CaMgGe2O6 (space group C2/c) was studied in r²SCAN, where its calculated energy band gap equals 4.06 eV.
Within HSE06, hexagonal mercuric oxide (HgO) (space group P6_3mc, hexagonal) is found to have a calculated energy band gap of 0.00 eV. When HgO (Pnma) is measured, the band gap is 2.19 eV (powder, photoconductivity).
Within r²SCAN+rVV10, Sn5S6 (space group C2/m) is found to have a calculated energy band gap of 0.00 eV.
CaMg2As2 (space group P-3m1) was studied in an optimally tuned hybrid with spin-orbit coupling, where its calculated energy band gap equals 2.11 eV.
Within HSE06, cubic Cr4FeCuSe8 (space group F-43m, cubic) is found to have a calculated energy band gap of 0.59 eV.
rhombohedral Hf2PSe2 (space group R-3m, rhombohedral) was studied in r²SCAN, where its calculated energy band gap equals 0.00 eV.
Within HSE06, hexagonal CuLuO2 (space group P6_3/mmc, hexagonal) is found to have a calculated energy band gap of 3.91 eV.
tetragonal SnBeAg2S4 (space group I-4, tetragonal) was studied in HSE06, where its calculated energy band gap equals 2.08 eV.
Within r²SCAN, CaY2O4 (space group Fd-3m) is found to have a calculated energy band gap of 4.80 eV.
Within HSEsol, tetragonal Al2ZnGeN4 (space group I-42m, tetragonal) is found to have a calculated energy band gap of 4.35 eV.
orthorhombic ZnMgS2 (space group Pna2_1, orthorhombic) was studied in B3LYP, where its calculated energy band gap equals 4.17 eV.
Within HSE06, rhombohedral ZrSnB2O6 (space group R-3, rhombohedral) is found to have a calculated energy band gap of 4.60 eV.